zinc-blende InAs (F-43m) (+6.75% shear strain between [001] and [110]) was studied in DFT (PBEsol) (remark: without LO-TO splitting), where its ω_max(Γ) equals 213 cm^-1. As measured, unstrained InAs (zinc blende, F-43m) has a highest zone-centre phonon of 218.7 cm⁻¹ (300 K, micro-Raman backscattering).
A freestanding sheet of SnBiSbTe₄ was studied in DFT (LDA) (remark: without LO-TO splitting), where its ω_max(Γ) equals 167 cm^-1.
A sheet of BiTeI (+1% biaxial strain in its plane) was studied in BLYP (remark: without LO-TO splitting), where its ω_max(Γ) equals 137 cm^-1.
wurtzite carborundum (-1.5% uniaxial strain along [11-20], other dimensions held) was studied in EDIP (force field) (remark: without LO-TO splitting), where its ω_max(Γ) equals 1104 cm^-1. Experiment gives unstrained SiC (3-layer polytype, F-43m) a highest zone-centre phonon of 795 cm⁻¹ (Raman).
SiGeAs2O (P21) was studied in SevenNet-l3i5 (machine-learned potential) (remark: doubtful: it relaxed to a cell whose proportions differ from the given one's by over 8%; without LO-TO splitting), where its ω_max(Γ) equals 799 cm^-1.
MnP-type iridium monosilicide (Pnma) (+2.25% shear strain between [100] and [010]) was studied in DFT (PBE) (remark: without LO-TO splitting), where its ω_max(Γ) equals 419 cm^-1.
Ba₂HfZrO₆ (P4/mmm) (at 1.5 GPa) was studied in DFT (PBEsol) (remark: without LO-TO splitting), where its ω_max(Γ) equals 745 cm^-1.
K₃Cl₂I (P6̄m2) was studied in DFT (LDA) (remark: without LO-TO splitting), where its ω_max(Γ) equals 195 cm^-1.
Within MACE-MPA-0 (machine-learned potential), Ba₃HfSnO₇ (I4mm) (remark: without LO-TO splitting) is found to have an ω_max(Γ) of 625 cm^-1.
Within PET-OMat-S (machine-learned potential), V₂PtNiSi₄ (Pm) (remark: without LO-TO splitting) is found to have an ω_max(Γ) of 425 cm^-1.
strontium dichloride (P4₂/mnm) (on the lattice of CaCl2) was studied in DFT (PBE) (remark: without LO-TO splitting), where its ω_max(Γ) equals 287 cm^-1.
WGa₃ (I4/mmm) was studied in DFT (PBE) (remark: without LO-TO splitting), where its ω_max(Γ) equals 199 cm^-1.